Calculations on Cs2CdS2O6 (R-3m) with BLYP (remark: without LO-TO splitting) yield a highest optical phonon frequency at Γ of 836 cm⁻¹.

Calculations on a nanosheet of ScBCO with DFT (PBE) (remark: without LO-TO splitting) yield a highest optical phonon frequency at Γ of 718 cm⁻¹.

Experiment gives unstrained Al2O3 (corundum, R-3c) a highest zone-centre phonon of 751 cm⁻¹ (ceramic, Raman backscattering). With rigid-ion Morse (force field), we obtain for theta-Al2O3 (C2/m) (+2% biaxial strain in the (001) plane) (remark: without LO-TO splitting) a highest optical phonon frequency at Γ of 914 cm⁻¹.

Calculations on PtNi2 (P-3m1) with PET-OMat-S (machine-learned potential) (remark: without LO-TO splitting) yield a highest optical phonon frequency at Γ of 269 cm⁻¹.

With DFT-LDA, we obtain for Ca2SrPBi (P4/mmm) (remark: without LO-TO splitting) a highest optical phonon frequency at Γ of 306 cm⁻¹.

With PET-OMat-S (machine-learned potential), we obtain for CoNi7SiGe7 (Cm) (remark: without LO-TO splitting) a highest optical phonon frequency at Γ of 361 cm⁻¹.

Calculations on PtTe2 (P-3m1) with r2SCAN meta-GGA (remark: without LO-TO splitting) yield a highest optical phonon frequency at Γ of 168 cm⁻¹.

Calculations on In7P4As3 (Cm) with GFN1-xTB (tight binding) (remark: without LO-TO splitting) yield a highest optical phonon frequency at Γ of 343 cm⁻¹.

With DFT (PBE), we obtain for PtSi (P213) (remark: without LO-TO splitting) a highest optical phonon frequency at Γ of 288 cm⁻¹.

Calculations on AuGaAl (F-43m) with DFT (PBE) (remark: without LO-TO splitting) yield a highest optical phonon frequency at Γ of 215 cm⁻¹.

With PET-OMat-S (machine-learned potential), we obtain for CoNiIn (P3m1) (remark: without LO-TO splitting) a highest optical phonon frequency at Γ of 236 cm⁻¹.

When Si0.75Ge0.25 (diamond-type random alloy, Fd-3m) is measured, the highest zone-centre phonon is 502 cm⁻¹ (film, 300 K, Raman scattering). Calculations on GeSi3 (P-6m2) (+1.5% biaxial strain in the (11-20) plane, other dimensions held) with Tersoff (force field) (remark: without LO-TO splitting) yield a highest optical phonon frequency at Γ of 504 cm⁻¹.

Calculations on SrSc2TiO6 (R32) with MACE-MPA-0 (machine-learned potential) (remark: without LO-TO splitting) yield a highest optical phonon frequency at Γ of 729 cm⁻¹.

With GFN1-xTB (tight binding), we obtain for Al3P2As (Pmm2) (+2.4% shear strain between [001] and [100]) (remark: without LO-TO splitting) a highest optical phonon frequency at Γ of 417 cm⁻¹.

Measurements on unstrained ZrSiS (tetragonal PbFCl-type, P4/nmm) find a highest zone-centre phonon of 347 cm⁻¹ (single crystal, 300 K, Raman spectroscopy). With AM05, we obtain for ZrSiS (P4/nmm) (+1.6% uniaxial strain along [100]) (remark: without LO-TO splitting) a highest optical phonon frequency at Γ of 369 cm⁻¹.

Calculations on Cr3MoO12 (P4) with PET-MAD-S 1.6 (machine-learned potential) (remark: doubtful: it relaxed to a cell whose proportions differ from the given one's by over 8%; without LO-TO splitting) yield a highest optical phonon frequency at Γ of 1042 cm⁻¹.

With EAM (force field), we obtain for AgCu2Al (P-6m2) (remark: without LO-TO splitting) a highest optical phonon frequency at Γ of 266 cm⁻¹.

With PET-MAD-S 1.6 (machine-learned potential), we obtain for WSiC2 (P3m1) (remark: without LO-TO splitting) a highest optical phonon frequency at Γ of 832 cm⁻¹.

Calculations on La2GeSiO7 (Cm) (on the lattice of In2GeSiO7) with DFT (PBEsol) (remark: without LO-TO splitting) yield a highest optical phonon frequency at Γ of 1009 cm⁻¹.

In the lab, LiCl (Fm-3m) shows a highest zone-centre phonon of 201 cm⁻¹ (film, far-infrared transmission). Calculations on LiCl (I4/mmm) with rev-vdW-DF2 (remark: without LO-TO splitting) yield a highest optical phonon frequency at Γ of 274 cm⁻¹.

With DFT (PBE), we obtain for InGaAs2 (P3m1) (remark: without LO-TO splitting) a highest optical phonon frequency at Γ of 233 cm⁻¹.

Calculations on TiWAl6 (P4/mmm) (-2.4% biaxial strain in the (001) plane) with r2SCAN meta-GGA (remark: without LO-TO splitting) yield a highest optical phonon frequency at Γ of 418 cm⁻¹.

In experiments on unstrained BN (hexagonal, P63/mmc), the highest zone-centre phonon is 1370 cm⁻¹ (Lorentz oscillator parameters from literature infrared data). Calculations on h-BN (+1% uniaxial strain along [11-20]) with GFN1-xTB (tight binding) (remark: without LO-TO splitting) yield a highest optical phonon frequency at Γ of 1242 cm⁻¹.

With DFT (PBE), we obtain for MgZnO2 (I-42d) (remark: without LO-TO splitting) a highest optical phonon frequency at Γ of 529 cm⁻¹.

With rVV10, we obtain for WMoTe4 (Pmmn) (remark: without LO-TO splitting) a highest optical phonon frequency at Γ of 265 cm⁻¹.

Calculations on La2FeAl8 (P4/mmm) with MACE-MPA-0 (machine-learned potential) (remark: without LO-TO splitting) yield a highest optical phonon frequency at Γ of 350 cm⁻¹.

With MACE-MPA-0 (machine-learned potential), we obtain for CdIn2SiO6 (P4/mmm) (remark: without LO-TO splitting) a highest optical phonon frequency at Γ of 952 cm⁻¹.

Calculations on MoFeB2 (I41md) with SevenNet-0 (machine-learned potential) (remark: without LO-TO splitting) yield a highest optical phonon frequency at Γ of 599 cm⁻¹.

Calculations on CsNaHI (P4mm) with WC (remark: without LO-TO splitting) yield a highest optical phonon frequency at Γ of 767 cm⁻¹.

With DFT (PBE), we obtain for CoNi3Si8 (Pmmm) (-1% biaxial strain in the (001) plane) (remark: without LO-TO splitting) a highest optical phonon frequency at Γ of 428 cm⁻¹.

Calculations on LaB2 (I4/mmm) with PET-OMat-S (machine-learned potential) (remark: without LO-TO splitting) yield a highest optical phonon frequency at Γ of 1117 cm⁻¹.

Calculations on Pd2GeSi (Pmn21) with PET-OMat-S (machine-learned potential) (remark: without LO-TO splitting) yield a highest optical phonon frequency at Γ of 348 cm⁻¹.